{"compound": "wurtzite GaN", "space_group": "P63mc", "system": "(10-10) surface, 5.5 Å film", "experiment": "electron affinity = 4.06 eV ((10-10) face, scanning tunnelling spectroscopy in vacuum)", "method": "LDA", "electron affinity [eV]": 4.17}
{"compound": "(010) Al5InAs6 surface", "space_group": "Cm, No. 8", "system": "d_slab = 18.3 Å", "method": "PBE", "electron affinity [eV]": 4.32}
{"compound": "δ-GaSe", "space_group": "P63mc", "system": "sheet, 2 layers", "experiment": "GaSe (phase not stated): electron affinity = 3.35 eV", "method": "PBE0@PBE", "electron affinity [eV]": 3.34}
{"compound": "(11-20) Ga2BSbAs2 surface", "space_group": "P3m1, No. 156", "system": "d_slab = 7.8 Å", "method": "r²SCAN", "electron affinity [eV]": 4.17}
{"compound": "(10-10) wurtzite zinc monoxide surface", "system": "d_slab = 5.6 Å", "experiment": "electron affinity = 4.6 eV (single crystal, (10-10) face, sputtered and annealed, extrapolated to time zero after annealing, ARUPS)", "method": "HSE06@PBE", "electron affinity [eV]": 4.37}
{"compound": "(110) zincblende Si0.5Sn0.5 surface", "system": "H-terminated 8.5 Å slab", "method": "HSE06@PBE", "electron affinity [eV]": 3.11}
{"compound": "(100) BaSrTiO4 surface", "space_group": "I4mm, No. 107", "system": "d_slab = 9.8 Å", "method": "revPBE", "electron affinity [eV]": 1.79}
{"compound": "SnS2 (stannic sulfide)", "system": "nanosheet", "method": "PBEsol", "electron affinity [eV]": 5.20}
{"compound": "Sc2AlN3", "system": "(10-10) film, about 8 Å thick ({211} on the underlying cubic axes), with Lu for the outermost Sc", "method": "HSE06", "electron affinity [eV]": 2.69}
{"compound": "(11-20) anti-CdCl2-type dicesium oxide surface", "system": "d_slab = 4.1 Å", "experiment": "Cs2O (R-3m): electron affinity = 0.6 eV", "method": "SCAN", "electron affinity [eV]": 0.94}
{"compound": "(11-20) SrAlGeH surface", "space_group": "P3m1, No. 156", "system": "d_slab = 8.5 Å", "method": "optB88-vdW", "electron affinity [eV]": 3.55}
{"compound": "ordered GaSe0.75S0.25", "space_group": "Cm, No. 8", "system": "nanosheet, 2-layer slab", "method": "r2SCAN+D3(BJ)", "remark": "doubtful", "electron affinity [eV]": 3.62}